First-principles data

When FeErO3 orthoferrite is calculated with HSE06+D3, the lattice constant a is 5.532 Å, the b-axis lattice constant is 7.515 Å and the lattice constant c is 5.191 Å. Experiment gives it a = 5.252, b = 5.576, c = 7.579 Å (orthorhombic distorted perovskite, Pbnm setting, diffraction, on the paper's own axes).
We ran r²SCAN0 on B2 CuSc and found that its cell volume per atom is 17 A^3/atom. Experiment gives CuSc (Pm-3m) a volume of 17.26 Å³/atom (diffraction).
When chalcopyrite SnZnP2 is calculated with PBE0, the theoretical direct band gap is 2.32 eV. In experiments on it, the band gap is 1.45 eV (298 K).
We ran PBE+U on CoTiO3 [R-3] (remark: in its own antiferromagnetic order) and found that its net magnetization is 0.0 μB per atom.
When diamond cubic Si [Fd-3m] (on the r2SCAN+rVV10 structure) is calculated with DFT-r2SCAN, the clamped-ion dielectric permittivity ε(∞) is 11.7. In experiments on it, the electronic permittivity is 11.8 (from refractive index extrapolated to long wavelength).
We ran HSEsol on BaMn2Sb2 [I4/mmm] (remark: in its own antiferromagnetic order) and found that its net magnetization is 0.0 μB per atom.
We ran DFT-PBEsol on hexagonal InYO3 [P6_3cm] and found that its cell volume per atom is 14 A^3/atom. As measured, it has a volume of 13.86 Å³/atom (diffraction).
When rhombohedral YCsTe3O8 [R-3] is calculated with rev-vdW-DF2, the heat of formation is -1.8 eV per atom.